DFT results

Within DFT (r2SCAN), NiPdZn₅ [P4/mmm, tetragonal] is found to have a density of 8.215 g/cm³, a mean distance to the nearest neighbour of 2.486 Å and a mean distance from the Pd site to its 12 nearest neighbours of 2.731 Å. Cd₅In₂S₈ [I-4m2, tetragonal] was studied in DFT (r2SCAN), where its density equals 4.511 g/cm³, its mean distance to the nearest neighbour equals 2.494 Å, its lattice constant a equals 8.222 Å, its lattice constant c equals 11.42 Å and its mean distance from Cd to its 4 nearest neighbours equals 2.549 Å. Within DFT (r2SCAN), silver indium telluride [I-42m, tetragonal] is found to have a density of 5.655 g/cm³, a mean distance to the nearest neighbour of 2.685 Å, a lattice constant a of 6.362 Å, a lattice constant c of 13.87 Å and a mean distance from Ag to its 3 nearest neighbours of 2.688 Å. Measurements on AgInTe2 (chalcopyrite, I-42d) find a density of 6.08 g/cm³. Within DFT (r2SCAN), PtAg₈ [I4/mmm, tetragonal] is found to have a density of 11.51 g/cm³, a mean distance to the nearest neighbour of 2.868 Å and a mean distance from the Pt site to its 12 nearest neighbours of 2.869 Å. Ba₂C₂Te [C2/m, monoclinic] was studied in DFT (r2SCAN), where its density equals 4.504 g/cm³, its mean distance to the nearest neighbour equals 2.381 Å, its lattice constant a equals 8.850 Å, its lattice constant b equals 4.659 Å, its lattice constant c equals 8.220 Å and its β of the conventional cell equals 112.0 °. Within DFT (r2SCAN), Ba₅Ga [P4/mmm, tetragonal] is found to have a density of 3.830 g/cm³, a mean distance to the nearest neighbour of 3.875 Å, a lattice constant a of 4.226 Å, a lattice constant c of 18.36 Å and a mean distance from the Ba site to its first shell of neighbours of 4.376 Å. CsSbO2 [C2/c] was studied in DFT (r2SCAN), where its density equals 4.944 g/cm³, its mean distance to the nearest neighbour equals 2.232 Å, its lattice constant a equals 8.117 Å, its lattice constant b equals 10.01 Å, its lattice constant c equals 5.573 Å and its β of the conventional cell equals 121.7 °. Experimentally, it has a = 8.102, b = 9.772, c = 5.576 Å (single crystal, 293 K, single-crystal X-ray diffraction, on the paper's own axes). Within hybrid DFT (HSE06), LuAs2O4Cl [P4/mmm] is found to have a density of 6.467 g/cm³, a mean distance to the nearest neighbour of 2.194 Å, a lattice constant a of 3.593 Å, a lattice constant c of 8.438 Å and a mean distance from the As site to its 4 nearest neighbours of 2.017 Å. TiGaAl [P-6m2, hexagonal] was studied in DFT (r2SCAN), where its density equals 5.124 g/cm³, its mean distance to the nearest neighbour equals 2.603 Å, its lattice constant a equals 4.270 Å, its lattice constant c equals 2.967 Å and its mean distance from the Ti site to its 14 nearest neighbours equals 2.890 Å. Pd₄GeSi [P4/mmm, tetragonal] was studied in DFT (r2SCAN), where its density equals 9.165 g/cm³, its mean distance to the nearest neighbour equals 2.471 Å, its lattice constant a equals 3.959 Å, its lattice constant c equals 6.083 Å and its mean distance from the Pd site to its 4 nearest neighbours equals 2.497 Å. Within rVV10, MoNbS₂Se₂ [P-6m2, hexagonal] is found to have a density of 5.508 g/cm³, a mean distance to the nearest neighbour of 2.536 Å, a lattice constant a of 3.366 Å, a lattice constant c of 12.62 Å and a mean distance from the Nb site to its 6 nearest neighbours of 2.503 Å. Within DFT (r2SCAN), chalcopyrite copper gallium disulfide is found to have a density of 4.408 g/cm³, a mean distance to the nearest neighbour of 2.294 Å, a lattice constant a of 5.319 Å, a lattice constant c of 10.51 Å and a mean distance from the Ga site to its 4 nearest neighbours of 2.294 Å. Measurements on it find a density of 4.37 g/cm³ (gallite, chalcopyrite type, from X-ray cell) and a = 5.351, c = 10.484 Å (chalcopyrite, single crystal, X-ray diffraction).